DFT results

ordered Ge₀.₅Sn₀.₅SSe (space group Cm, no. 8); r2SCAN+D3(BJ); atomic volume: 23.0 Å3/atom
Mg4 Rb1 Sb3 (space group P4/mmm, no. 123), at 2 GPa; rSCAN; atomic volume: 29.2 Å3/atom
LaRh2GeP (space group I4mm); PET-OMAD-S (machine-learned potential); atomic volume: 17.2 Å3/atom
Cu1 F1 Se1 Sr1 (space group P4/nmm, no. 129), +1% uniaxial strain along [110]; r2SCAN meta-GGA; atomic volume: 18.2 Å3/atom [measured: unstrained Cu1 F1 Se1 Sr1 (P4/nmm): volume = 18.25 Å³/atom (diffraction)]
Br1 Cs2 I5 Mn1 (space group I4mm, no. 107); HSE03; atomic volume: 42.9 Å3/atom
F6 K1 Rh1 Sr1 (space group P312, no. 149), +0.5% biaxial strain in the (11-20) plane; DFT (PBEsol); atomic volume: 16.4 Å3/atom
CaZn2La (space group Fm-3m); HISS; atomic volume: 26.3 Å3/atom
Ge1 Mo1 Si1 (space group P3₂12, no. 153); r2SCAN meta-GGA; atomic volume: 14.1 Å3/atom
ordered Ta₀.₂₅Nb₀.₇₅Mo (space group Pmm2, no. 25); r2SCAN meta-GGA; atomic volume: 17.0 Å3/atom
Cs1 F6 Hg1 Y1 (space group P312, no. 149), +1% uniaxial strain along [0001]; TM; atomic volume: 22.0 Å3/atom
B2 Pd1 Ti2 (space group Cmmm, no. 65); r2SCAN meta-GGA; atomic volume: 11.3 Å3/atom
Au1 Pd1 Pt1 Zr1 (space group Pmmm, no. 47); HSE06 hybrid DFT (remark: doubtful: it relaxed to a cell whose proportions differ from the given one's by over 8%); atomic volume: 16.8 Å3/atom